Computed values

When Co2 Ga4 Mn1 (P4/mmm) is calculated with DFT-r2SCAN, the bulk modulus is 110 GPa.

When As1 Ba2 Ga1 Sb1 (P21/m) is calculated with r2SCAN+rVV10, the elastic constant (C44) is 20.6 GPa, the elastic constant (C55) is 14.2 GPa, the elastic constant (C66) is 13.9 GPa, the elastic constant (C15) is 4.5 GPa, the elastic constant (C25) is -5.2 GPa and the elastic constant (C35) is 3.4 GPa.

We ran r2SCAN+rVV10 on Ce1 I6 Sr2 (C2/m) and found that its theoretical band gap is 0.00 eV.

We ran DFT-r2SCAN on Pd4 Ta1 Zn5 (P4/mmm) and found that its interband ε2 (3 eV) is 9.1 and its interband ε2 (5 eV) is 8.0.

We ran r2SCAN+rVV10 shifted to the HSE06 gap on Rb4Ga2S5 (P-1) and found that its refractive index at long wavelengths is 1.96, its electronic permittivity is 3.86, its refractive index at 589 nm is 2.03, its birefringence at long wavelengths is 0.073, its birefringence at 589 nm is 0.085 and its Abbe number is 21.

We ran DFT-r2SCAN on Sb2 Sc5 (Cmcm) and found that its electrons outside the atoms per formula unit is 0.24.

We ran DFT-r2SCAN on BaAl2Si2 (I4/mmm) and found that its bulk modulus is 49 GPa.

We ran DFT-r2SCAN on Cr1 N2 (P-6m2) and found that its mean electron mass is 1.20 electron masses.

When La2 Mg1 O12 Sr2 Ti3 (P1) is calculated with r2SCAN shifted to the HSE06 gap, the refractive index at 589 nm (at 27° from a) is 2.22, the refractive index at 589 nm (at 27° from c) is 2.24 and the refractive index at 589 nm (at 6° from b) is 2.24.

We ran DFT-HSE06 on powellite (CaMoO4) and found that its theoretical band gap is 4.88 eV. When it is measured, the band gap is 3.87 eV (powder, optical band gap).

We ran DFT-HSE06 on K1 O3 Rb1 Zr1 (C2/c) and found that its theoretical least direct gap is 4.96 eV and its theoretical band gap with spin-orbit coupling is 4.96 eV.

We ran DFT-r2SCAN on Co1 Hf1 Sn1 Tc1 (F-43m) and found that its nearest neighbours (Hf–Co) is 2.75 Å, its nearest neighbours (Hf–Tc) is 2.75 Å and its nearest neighbours (Tc–Sn) is 2.75 Å.

When wurtzite-stannite Cu2MnSiS4 is calculated with DFT-r2SCAN, the band centre from the valence band top (filled shells, S 3p) is -4.21 eV.

When Au1 Cu4 Sn1 (F-43m) is calculated with DFT-r2SCAN, the elastic constant (C11) is 167 GPa, the elastic constant (C12) is 114 GPa and the elastic constant (C44) is 38.5 GPa.

We ran DFT-r2SCAN on As2 Ca1 Cu1 Sr1 (Cmc21) and found that its absorption of a small sphere in water (400 to 700 nm) is 7.5 μm²/μm³ and its absorption of a small sphere in water (700 to 1350 nm) is 15 μm²/μm³.

When In2 La1 Mg6 (P4/mmm) is calculated with DFT-r2SCAN, the colour CIELAB (L*) is 87, the colour CIELAB (a*) is 2, the colour CIELAB (b*) is -4 and the colour CIELAB (C*) is 4.